Calculated properties

With an estimate of Ce³⁺'s light (PBEsol ΔSCF and a learned potential's force constants), we obtain for Li8Sr3Ca3Si4N12 [P2] a Ce(III) luminescence Stokes shift (est.) of 0.26 eV and an estimated FWHM of each of the two Ce³⁺ emission bands at 300 K of 207 meV.
With r²SCAN, we obtain for BiAl(BO3)2 [P-31c] a ΔEf of -2.5 eV per atom.
Calculations on a neutral Te vacancy in Cs5LaBi4Te10 [Cmcm] (Te-rich) with r²SCAN+rVV10 yield a formation energy of 2.4 eV.
Calculations on NbPd3 [Pmmn] with r²SCAN yield a K0 of 214 GPa.
Calculations on Mg5Tc2N8 [Pm] (compare: mixture) with PBEsol against the same mixture relaxed again yield a PBEsol energy relative to the mixture of competing phases of 70 meV atom⁻¹.
With HSE06, we obtain for the neutral point defect V(O) in zinc silicate-II a vacancy-induced Δμ_tot of 0.00 μB.
With r²SCAN, we obtain for MoAlB4 [P6/mmm] a total magnetic moment per atom of 0.0 Bohr magnetons per atom.
Calculations on the (10-1) surface of LaBeB3O7 [Pc] with r²SCAN (remark: may be polar) yield a surface energy σ of 1.4 J m-2.
With r²SCAN, we obtain for PdHfTi2S6 [P312] a ΔEf of -1.4 eV per atom.
Calculations on RbTh2P3 [P-3m1] with HSEsol yield a ΔEf of -1.3 eV per atom.
Calculations on the (10-1) face of SrNb2Se4 [P21/m] with r²SCAN+rVV10 (remark: perhaps lowered by a distortion) yield a surface energy σ of 0.7 J m-2.
Calculations on Ta4Ag3Al4C2 [P-3m1] with r²SCAN yield a fully quasi-harmonic mean linear thermal expansivity at T = 300 K computed with r2SCAN of 10.7 10⁻⁶/K, a fraction of the positive contribution to thermal expansion canceled by modes with negative Grüneisen parameters at 300 K (r2SCAN) of 0.00 %, a lowest linear thermal expansion coefficient in any direction at 300 K (r2SCAN) of 9.7 10⁻⁶/K and a maximum coefficient of linear thermal expansion in any direction at 300 K (r2SCAN) of 10.9 10⁻⁶/K.
With r²SCAN, we obtain for the (110) face of BaSi3O7 [Ama2] a surface energy σ of 1.7 J m-2.
Calculations on Ba5Ho8Mn4O21 [I4/m] with r²SCAN+U (remark: 4f moments left out) yield a maximum on-site magnetic moment of 3.96 μB, a volume magnetization μ0M of 0.00 T and an energy gain of the FM state over the most stable alternative spin configuration of -5 meV per magnetic atom.
With r²SCAN+U, we obtain for Mg6ZnVO8 [P4/mmm] a K0 of 172 GPa.
With r²SCAN, we obtain for CaLa2Gd2MgSi2O12 [I41/acd] a G of 56 GPa and a Young's modulus (Y) of 146 GPa.
Calculations on HfVO3 [R-3] with HSE06 yield a ΔEf of -3.1 eV per atom.
Calculations on the (110) surface of LiWIn26P26 [F-43m] with r²SCAN yield a surface energy σ of 0.7 J m-2.
Calculations on Mn3Cu [P4/nmm] with r²SCAN yield a volume per atom of 14 Å3/atom.
With r²SCAN, we obtain for alpha-lithium nitride a K0 of 56 GPa.
Calculations on the (001) face of LaRuIrSi2 [I-4m2] with r²SCAN yield a surface energy σ of 1.4 J m-2.
With r²SCAN, we obtain for ThCo5P3H [Cmcm] (elements: metals) (remark: another defect is cheaper) a lowest formation energy of an AB + BA antisite defect pair of 4.39 eV.
Calculations on Y6Nb3C8 [P-31m] with r²SCAN yield a G of 111 GPa and a Young's modulus (Y) of 270 GPa.
With HSE06, we obtain for Cu4Si4As4SeS3 [Pm] (NM calculation) a volume per atom of 20 Å3/atom.